PBE+D3(BJ) gives indium monosulfide (InS) [P6_3/mmc, hexagonal] a cell volume per atom of 26.4 A^3/atom. In the lab, InS (Pnnm) shows a volume of 23.29 Å³/atom (diffraction).

optB88-vdW predicts that ordered ZnS0.8Se0.2 [I-4m2, tetragonal] has a cell volume per atom of 21.1 A^3/atom.

PET-OMat-S (machine-learned potential) predicts that PdCo3Si4 [Pm] has a cell volume per atom of 12.6 A^3/atom.

r²SCAN gives HfSnTe2Se2 [C2] (-1.5% uniaxial strain along [100]) a cell volume per atom of 36.4 A^3/atom.